Calculated properties

| crystal | symmetry | case | experiment | theory | result |
|---|---|---|---|---|---|
| orthorhombic VCr2C2 | Cmcm | - | - | DFT (PBEsol) | magnetization M 0.0 μB/atom |
| orthorhombic MgVO3 | Cmcm | - | - | r2SCAN+U | ΔG_OH* -0.07 eV; η_OER 1.35 V; reaction free energy of the OH* → O* step 0.83 eV; absolute difference between 1.6 eV and the free energy change of the OH-to-O step 0.77 eV |
| orthorhombic V5B6 | Cmmm | - | - | DFT (r2SCAN) | bulk modulus K 291 GPa |
| rhombohedral La4Ti3O12 | R-3 | - | - | DFT (r2SCAN) | magnetization M 0.0 μB/atom |
| hexagonal Lu2Ni3Si | P6_3/mmc | (10-10) facet, NSP calculation | - | DFT (r2SCAN) | specific surface energy 1.8 J m-2 |
| orthorhombic ZrSnO4 | Cmmm | - | - | DFT (r2SCAN) | calculated density 6.05 g/cm3; energy above the convex hull of competing phases 41 meV/atom; crystal binding energy relative to isolated atoms 6.12 eV/atom |
| monoclinic BaCu10P4 | C2/m | - | - | DFT (PBEsol) | V/N 14 Å³/atom |
| orthorhombic BaZn2O3 | Immm | - | - | HSEsol | calculated smallest direct gap 3.74 eV; calculated density 6.80 g/cm3; energy above the convex hull of competing phases 24 meV/atom |
| monoclinic Y3NTe3 | P2_1/c | - | - | hybrid DFT (HSE06) | calculated VBM–CBM gap 1.8 eV |
| tetragonal NaAl12 | I4/mmm | (110) facet | - | DFT (r2SCAN) | specific surface energy 0.8 J m-2 |
| orthorhombic Ti5Si4 | Pnma | (010) facet | - | DFT (PBEsol) | specific surface energy 2.1 J m-2 |
| cubic Cu3Ru4O12 | Im-3 | neutral point defect V_O | - | DFT (r2SCAN) | vacancy-induced change in total magnetic moment -0.11 μB |
| orthorhombic Nb3BeC | Cmcm | - | - | DFT (r2SCAN) | surface energy for the energetically favored orientation and termination 2.56 J m-2 |
| Ruddlesden-Popper barium orthostannate | - | - | volume = 16.17 Å³/atom (diffraction) | r2SCANh | V/N 16 Å³/atom |
| tetragonal Cr5Si3 | - | - | - | DFT (r2SCAN) | max. atomic moment 2.34 μB; saturation magnetization 0.00 T; unsigned degree of spin polarisation at EF 0.00 %; min(E_non-FM) − EFM -91 meV per magnetic atom |
| hexagonal Au2Sn3 | P6_3/mmc | - | - | r2SCAN+rVV10 | magnetization M 0.0 μB/atom |